{"formula": "SrCaZr₂O₆", "sg": "No. 121", "case": "uniaxial strain ε = -1% along [001]", "xc": "DFT-PBEsol", "volume per atom [A^3/atom]": 13.3}
{"formula": "rock-salt SnTe", "sg": "No. 225", "xc": "DFT (LDA)", "volume per atom [A^3/atom]": 30.5, "experiment": "volume 31.55 Å³/atom (diffraction)"}
{"formula": "In₂ClBr", "case": "nanosheet, +2% in-plane biaxial strain", "xc": "DFT (r2SCAN)", "remark": "doubtful", "E_vac − E_CBM [eV]": 2.54}
{"formula": "VReS₄", "case": "nanosheet, lattice parameters set to WReS₄ values", "xc": "DFT-PBE", "ionisation energy [eV]": 5.57}
{"formula": "ZrSi5N8", "sg": "Pm", "case": "+1.5% biaxial strain in the (010) plane", "xc": "DFT-PBE", "maximum distance from Si to its first-shell neighbors [Å]": 1.858, "lattice strain perpendicular to the (010) planes [%]": -0.622}
{"formula": "CaAlGe", "sg": "P-6m2", "xc": "DFT-PBEsol", "remark": "without LO-TO splitting", "ω_max(Γ) [cm⁻¹]": 375}
{"formula": "PtNiGe₂", "sg": "No. 31", "case": "+0.5% (001) biaxial strain", "xc": "WC", "volume per atom [A^3/atom]": 15.0}
{"formula": "SnSiGe2O8", "sg": "P-1", "case": "+1% biaxial strain in the (001) plane, other dimensions held", "xc": "SevenNet-0 (machine-learned potential)", "energy difference ΔE with respect to the unstrained lattice [meV per atom]": 2.869, "avg. in-plane stress (+ = tension) [GPa]": 4.490}
{"formula": "TiTaNbC₃", "sg": "No. 164", "case": "P3̄m1 ordered phase, 33% dissimilar pairs", "xc": "WC", "remark": "doubtful: it includes the strain energy of another functional's geometry", "ΔHf [eV atom⁻¹]": -0.78}
{"formula": "TiSnO4", "sg": "Pnc2", "xc": "DFT-PBE", "volumetric mass density [g/cm3]": 5.546, "mean nearest-neighbour (NN) spacing [Å]": 1.928, "a-axis lattice constant [Å]": 5.105, "b-axis lattice constant [Å]": 4.700, "c lattice constant [Å]": 5.755, "average Sn-site bond length (7 nearest neighbors) [Å]": 2.257}
{"formula": "Ni₃Ag₂CuSn₂", "sg": "No. 25", "case": "+3% (001) biaxial strain", "xc": "DFT (r2SCAN)", "maximum distance from Ag to its first-shell neighbors [Å]": 3.061, "lattice strain perpendicular to the (001) planes [%]": -5.288}
{"formula": "Hg₂Ga", "sg": "No. 189", "xc": "SevenNet-l3i5 (machine-learned potential)", "volume per atom [A^3/atom]": 24.9}